{"compound": "Cd2SnO4", "space_group": "Pbam", "system": "(010) surface, 9.9 Å film", "method": "HISS", "theoretical Eg [eV]": 3.0}
{"compound": "Al4Pd5Ta (101) surface", "space_group": "No. 123", "system": "5.8 Å film", "method": "DFT (r2SCAN)", "theoretical Eg [eV]": 0.0}
{"compound": "Pb2Lu (101) surface", "space_group": "No. 139", "system": "10.9 Å film", "method": "DFT (r2SCAN)", "theoretical Eg [eV]": 0.0}
{"compound": "Ba2CaB2Se6", "space_group": "C2/m", "method": "M08-SO", "theoretical Eg [eV]": 4.4}
{"compound": "Al6P2As3Sb", "space_group": "No. 25", "method": "CAM-B3LYP", "theoretical Eg [eV]": 4.0}
{"compound": "cadmium diarsenide", "space_group": "No. 92", "lab value": "CdAs2 (tetragonal, I4122): band gap = 1.0 eV", "method": "TASK", "theoretical Eg [eV]": 1.6}
{"compound": "BaGeAsP", "space_group": "No. 24", "method": "PBEsol+D3(BJ)", "theoretical Eg [eV]": 0.0}
{"compound": "La3Te2S", "space_group": "P-3m1", "method": "HSE12s", "theoretical Eg [eV]": 0.0}
{"compound": "Mo8TaTi3 (001) surface", "space_group": "No. 71", "system": "4.8 Å film", "method": "DFT-PBEsol", "theoretical Eg [eV]": 0.0}
{"compound": "orthorhombic perovskite yttrium indium oxide (001) surface", "system": "10.9 Å film", "lab value": "bulk YInO3 (P63cm): band gap = 3.8 eV (powder, diffuse reflectance edge)", "method": "SG4", "theoretical Eg [eV]": 2.0}
{"compound": "TlHgKTe", "space_group": "No. 216", "method": "LAK", "theoretical Eg [eV]": 1.7}
{"compound": "Al9W2Ti", "space_group": "No. 69", "method": "r2SCAN+SOC", "theoretical Eg [eV]": 0.0}
{"compound": "GaCoRuV", "space_group": "No. 99", "method": "hybrid DFT (HSE06)", "theoretical Eg [eV]": 0.0}
{"compound": "Ba6As4BiSb", "space_group": "P31m", "method": "DFT-PBEsol", "remark": "doubtful: the gap is so narrow that the bands may be crossed or inverted", "theoretical Eg [eV]": 0.1}
{"compound": "BiGaCdTe", "space_group": "No. 160", "method": "hybrid DFT (HSE06)", "theoretical Eg [eV]": 0.0}
{"compound": "InSb3S2Te4", "space_group": "No. 1", "method": "OFR2", "theoretical Eg [eV]": 0.4}
{"compound": "GaZn3Cu (010) surface", "space_group": "No. 63", "system": "23.0 Å film", "method": "hybrid DFT (HSE06)", "theoretical Eg [eV]": 0.0}
{"compound": "K2SBr5Cl", "space_group": "No. 107", "method": "DFT-PBEsol", "theoretical Eg [eV]": 1.2}
{"compound": "BiInSe2", "space_group": "No. 160", "method": "hybrid DFT (HSE06)", "theoretical Eg [eV]": 0.8}
{"compound": "BiSbSe3", "space_group": "No. 8", "method": "HSE06+D3", "theoretical Eg [eV]": 0.8}
{"compound": "HgCd4S3Te2", "space_group": "No. 8", "method": "SCAN+rVV10", "theoretical Eg [eV]": 0.3}
{"compound": "NiCsAs", "space_group": "No. 2", "method": "hybrid DFT (HSE06)", "theoretical Eg [eV]": 0.0}
{"compound": "CuPt3Y2 (10-10) surface", "space_group": "No. 194", "system": "4.7 Å film", "method": "optB88-vdW", "theoretical Eg [eV]": 0.0}
{"compound": "Mo2VNb3Si2", "space_group": "No. 25", "method": "DFT-PBEsol", "theoretical Eg [eV]": 0.0}